Formula & Symmetry & Case & Theory & Remark & Result & lab value \\
\hline
tetragonal cadmium indium vanadium arsenide (Cd₂InVAs₄) & I4̄ & +0.75% (001) biaxial strain & HSE03 & doubtful: the k-points may have missed a band edge, or a crossing of bands & calculated band gap 0.44 eV & - \\
tetragonal scandium indium nitride (Sc₄In₃N₇) & I4/mmm & I4/mmm site ordering, fraction of unlike pairs = 57% & TPSS & doubtful: it includes the strain energy of another functional's geometry & energy of formation -1.01 eV per atom & - \\
tetragonal strontium copper oxide (SrCu₂O₂) & I4₁/amd & under uniaxial strain of +2.25% in the [110] direction & hybrid DFT (HSE06) & - & volume 15.0 Å³ per atom & - \\
trigonal In₂AlN₂P & P3m1 & - & PET-OMAD-S (machine-learned potential) & - & shear modulus (Hill average) 37.52 GPa; Young's modulus (Hill average) 101.0 GPa; elastic constant C11 156.8 GPa; elastic constant C12 82.90 GPa; elastic constant C13 72.82 GPa; elastic constant C33 214.0 GPa & - \\
hexagonal GaBN₂ & P6̄m2 & at 2 GPa & TASK & doubtful & hole mass (harmonic mean over directions) 0.507 m_e & - \\
monoclinic Fe₅CoNi intermetallic & Cm & - & WC & doubtful: it includes the strain energy of another functional's geometry & energy of formation 0.03 eV per atom & - \\
triclinic C₇H₈O₂Te & P1̄ & - & rVV10 & without LO-TO splitting & top optical phonon 3145 cm⁻¹ & - \\
monoclinic lead tin telluride (PbSn₄Te₅) & C2/m & - & HSE03 & - & calculated band gap 0.31 eV & - \\
tetragonal SnGe₂SiSe₈ & P4̄ & +1% (100) biaxial strain, out-of-plane dimension fixed & HSE12 & - & calculated band gap 3.03 eV & - \\
rhombohedral zinc scandium oxide (ZnSc₂O) & R3̄m & - & r²SCAN+rVV10 & - & density of states within about 0.2 eV of the Fermi level 0.536 states/eV per atom; mean Fermi velocity 3.914 10⁵ m/s & - \\
cubic palladium diselenide & Fd3̄m & - & r²SCAN+D3(BJ) & - & calculated band gap 0.20 eV & PdSe2 (Pbca): band gap 0.4 eV (thermal gap) \\
V5Se4 & I4/m & +2.25% biaxial strain in the (001) plane & DFT (PBEsol) & doubtful: the average over energy may be far from the value at the Fermi level itself, and can even change the other way & density of states within about 0.2 eV of the Fermi level 0.689 states/eV per atom & - \\
cubic cesium vanadium chloride (CsVCl₆) & F4̄3m & - & HISS & without LO-TO splitting & top optical phonon 369 cm⁻¹ & - \\
tetragonal cadmium scandium oxide (CdSc₂O₄) & P4̄2m & - & optB88-vdW & - & hole mass (harmonic mean over directions) 1.971 m_e & - \\
rhombohedral ordered Cd₀.₇₅Zn₀.₂₅Se & R3m & - & rVV10 & - & mean electron mass 0.04 electron masses & - \\
orthorhombic CrAsSiO & Pmma & - & DFT-LDA & - & density of states within about 0.2 eV of the Fermi level 0.446 states/eV per atom; spin polarisation near the Fermi level 24.61 %; largest spin moment on one atom 2.378 μB & - \\
Zr5Te4 & I4/m & +0.8% biaxial strain in the (001) plane & DFT (PBEsol) & - & volume 24.6 Å³ per atom & unstrained Zr5Te4 (I4/m): volume 24.74 Å³/atom (293 K, diffraction) \\
rhombohedral Ta₅CN₄ & R3̄m & at 4.5 GPa & DFT (PBEsol) & - & calculated band gap 0.00 eV & - \\
tetragonal RuFe₃Cd₄ intermetallic & P4/mmm & - & DFT-LDA & - & net moment 0.97 μB per atom & - \\
tin indium bismuth telluride (SnInBiTe₄) & - & freestanding sheet, uniaxially strained by +2% along a shortest lattice vector & DFT (PBEsol) & - & mean distance to the nearest neighbour 2.969 Å; height between the outermost atoms 10.78 Å; shortest distance from Bi to its first shell of neighbours 2.999 Å; longest distance from Bi to its first shell of neighbours 3.251 Å; transverse strain in the plane -0.640 % & - \\
C14H12N2O4 & P-1 & -1.6% biaxial strain in the (001) plane & HSE06+D3 & - & longest distance from O to its first shell of neighbours 1.227 Å; strain normal to the (001) plane 2.680 % & - \\
monoclinic GaAl₃P₂Sb₂ & Cm & +2% (001) biaxial strain & DFT (PBEsol) & - & calculated band gap 0.15 eV & - \\
MgBeGe2P4 & I-4 & - & GLLB-SC & - & hole mass (harmonic mean over directions) 0.321 m_e & - \\
hexagonal strontium gold zinc antimonide (Sr₂AuZn₂Sb₃) & P6₃/mmc & at 0.5 GPa & DFT (r2SCAN) & - & volume 27.6 Å³ per atom & - \\